At the DFT (PBEsol) level, KSbS2 (#15) shows a volume per atom of 28.6 Å³/atom. At the PET-OMat-S (machine-learned potential) level, Fe3V2Ti (#164) shows a volume per atom of 12.2 Å³/atom. Experimentally, ZrN (Fm-3m) has a volume of 11.99 Å³/atom (diffraction). According to rev-vdW-DF2, rock-salt zirconium(III) nitride has a volume per atom of 12.0 Å³/atom. In experiments on KHF2 (I4/mcm), the volume is 13.68 Å³/atom (diffraction). According to DFT (LDA), KHF2 (I4/mcm) has a volume per atom of 12.1 Å³/atom. Experiment gives SrTiO3 (Pm-3m) a volume of 11.91 Å³/atom (diffraction). At the DFT (PBEsol) level, tausonite (strontium titanium oxide) shows a volume per atom of 11.9 Å³/atom. At the DFT (r2SCAN) level, Mo2W (#69) shows a volume per atom of 15.8 Å³/atom. According to MACE-MPA-0 (machine-learned potential), YAlScGaN4 (Cm) has a volume per atom of 12.1 Å³/atom. According to DFT (PBEsol), SiGeO4 (C2221) has a volume per atom of 14.6 Å³/atom. At the DFT (r2SCAN) level, ordered CdS0.5Se0.5 (#31) shows a volume per atom of 27.1 Å³/atom. According to MACE-MPA-0 (machine-learned potential), SiGeCOS (#9) has a volume per atom of 17.1 Å³/atom. At the MACE-MPA-0 (machine-learned potential) level, VTaN2 (#25) shows a volume per atom of 9.9 Å³/atom. At the PBE+D3(BJ) level, Cd2STe (P-4m2) shows a volume per atom of 29.7 Å³/atom. At the DFT (PBE) level, RhPd (P-6m2) shows a volume per atom of 14.8 Å³/atom. At the PET-OMAD-S (machine-learned potential) level, AlGa2AsNP (#20) shows a volume per atom of 17.1 Å³/atom. According to PET-MAD-S 1.6 (machine-learned potential), ordered Ba0.5Sr0.5Si2 (#20) has a volume per atom of 24.3 Å³/atom. As measured, TaPd3 (I4/mmm) has a volume of 15.01 Å³/atom (diffraction). At the DFT (PBE) level, D022 TaPd3 (I4/mmm) shows a volume per atom of 15.5 Å³/atom.